According to r2SCAN+D3(BJ), a sheet of Bi2O2BrCl in Imma (2 layers) has a mean distance to the nearest neighbour of 2.584 Å, a height between the outermost atoms of 13.67 Å and a mean spacing of the layers of 7.927 Å.
According to DFT (LDA), TaMoSe2S2 in Cm has a theoretical band gap of 0.0 eV.
According to PET-OMat-S (machine-learned potential), the wurtzite boron phosphide (10-10) surface (film thickness 5.5 Å) has a surface energy of 1.5 J/m2.
According to DFT (PBEsol), the (110) surface of VWSi4 in C2/m (8.8 Å film) has a work function of 5.0 eV.
According to DFT (PBEsol), a 2D sheet of ordered Mg<sub>0.5</sub>Cd<sub>0.5</sub>I<sub>2</sub> has an electron affinity of 4.0 eV.
According to DFT (PBE), a neutral sulfur antisite on the selenium site (next to 1 Cd and 3 Zn) in Cd<sub>3</sub>S<sub>4</sub>Se<sub>2</sub>Zn<sub>3</sub> in P3m1, no. 156 (36-atom supercell, elemental reference states) has a formation energy of -0.1 eV.
According to MACE-MPA-0 (machine-learned potential), CSi<sub>5</sub> in I-4m2, no. 119 (remark: doubtful: it relaxed to a cell whose proportions differ from the given one's by over 8%) has a volume of 16 Å³/atom.
According to r2SCAN+D3(BJ), Hf<sub>2</sub>S<sub>6</sub>Sn in P-1, no. 2 has a volume of 23 Å³/atom.
At the DFT (PBE) level, Na2PNbS6 in R3 shows a hole mass (harmonic mean over directions) of 1.660 m_e.
At the MACE-MPA-0 (machine-learned potential) level, silicon-site gallium (site 1 of 2) in HfO<sub>8</sub>Si<sub>2</sub>Sn in I-4m2, no. 119 (1 out of 6) shows a substitution energy of 4.4 eV.
According to DFT (LDA), the indium phosphide (110) surface (film thickness 6.2 Å) has an electron affinity of 4.9 eV. As measured, it has an electron affinity of 4.4 eV ((110) face, derived from the photoelectric threshold).
According to rev-vdW-DF2, a 2D sheet of BrGe<sub>2</sub>P in Pmn2<sub>1</sub>, no. 31 (thickness of 2 layers) has a hole mass (harmonic mean over directions) of 0.440 m_e.